Calculated properties

FeNiPdPt (Cmmm, #65), +0.75% (001) biaxial strain by PBE → net spin moment 1.06 μB per atom
F$_4$KNaNi (I4mm, #107), +2.4% (001) biaxial strain by LDA+U → net spin moment 0.29 μB per atom
FeScTe$_3$ (Pm$\bar{3}$m, #221) by PBE (remark: doubtful) → net spin moment 0.48 μB per atom
K2CuFeCl6 (P4/mmm) by PBEsol → net spin moment 0.44 μB per atom
Fe2AlB2 (Cmmm) by r²SCAN+rVV10 → net spin moment 0.59 μB per atom; vs measured: saturation moment per atom 0.48 μB (2 K, saturation magnetisation)
IrNiO$_6$Sr$_2$ (I4/m, #87) by optB88-vdW → net spin moment 0.43 μB per atom
B$_4$Fe$_2$Mo (Immm, #71), +2.25% (100) biaxial strain by WC → net spin moment 0.21 μB per atom
CdCoF$_6$Li (P$\bar{3}$1c, #163), ferromagnetic (0001) sheets with alternating magnetization by LDA+U → net spin moment 0.00 μB per atom